Simulation summary

Cs2 F6 Pt1 [Fm-3m, #225] / DFT (PBEsol) / calculated largest gap near E_F 2.796 eV / calculated gap between the highest occupied and lowest unoccupied levels 2.796 eV
MoO3-II [P21/m, #11] / rev-vdW-DF2 / a-axis lattice constant 3.902 Å / lattice parameter b 3.703 Å / unit-cell parameter c 7.257 Å / crystal density 4.686 g/cc / mean distance to the closest neighbouring atom 1.770 Å / conventional unit-cell parameter β 103.4 degrees; vs lab value: a = 3.954, b = 3.687, c = 7.095 Å (on the paper's own axes); MoO3 (rhombic, Pnma): density = 4.7 g/cm³
Fe4 Ni1, (001) slab, approximately 7 Å thick, with W on the outermost Fe sites / r2SCAN meta-GGA / calculated E_gap 0.00 eV
Cd2Hg3Zn3S8 [P3m1] / DFT (PBE) / a-axis lattice constant 4.068 Å / unit-cell parameter c 26.94 Å
Ag1 Cl5 Li4 [I4/mmm, #139], Se substitutional on Cl (next to 1 Ag and 5 Li), with 10% selenium / DFT (PBE) (remark: doubtful) / total magnetization of the cell 0.918 μ_B / largest single-site spin moment (m_max) 0.282 μ_B
K1 La1 O4 Ti1 (1 0 0) surface [P4/nmm, #129], film 3.8 angstroms in thickness / DFT (PBEsol) / conduction band minimum below the vacuum level 1.72 eV
Hf3ZrS5Se3 [Pm], sheet, 1 layer / rev-vdW-DF2 / average electron effective mass 0.35 m_0
Al2 Ce1 La1 Si2 (0 1 0) surface [Imm2, #44], film 4.3 angstroms in thickness / DFT (PBE) / spin polarization ratio near the Fermi energy 67.44 % / largest single-site spin moment (m_max) 0.804 μ_B
orthorhombic tridymite (SiO2) [C2221, #20], (1 1 0) face, film 4.4 angstroms in thickness / MACE-MPA-0 (machine-learned potential) / surface energy σ 0.57 J/m^2; vs lab value: SiO2 (phase not stated): mean surface energy = 0.287 J/m²
Fe3C, (100) film, about 8 Å thick, with Os for the outermost Fe / r2SCAN meta-GGA / magnetization M 1.55 μ_B/atom
Ag2 Ge1 Si1 Ti2 (1 0 0) surface [Pmn21, #31], film 7.6 angstroms in thickness / r2SCAN meta-GGA / work function φ 4.26 eV
monoclinic CoSb2 [P21/c], (001) surface, 11.5 Å film / MACE-MPA-0 (machine-learned potential) (remark: doubtful) / surface energy σ 0.77 J/m^2
L12 AgPt3 / revPBE / electronic density of states near the Fermi level (within about 0.4 eV) 0.938 states/eV per atom / mixing energy relative to Ag and Pt in the Fm-3m structure 31.66 meV per atom
Bi1 In1 (1 1 0) surface [F-43m, #216], film 7.1 angstroms in thickness / DFT (PBEsol) / surface energy σ 0.34 J/m^2
C1 Ge1 Re2 Y1 [Cmcm, #63] / DFT (PBEsol) / V/N 15.8 Å³ per atom
Cu2 Ga1 In1 O4 [P-3m1, #164] / SevenNet-0 (machine-learned potential) / B_0 138 GPa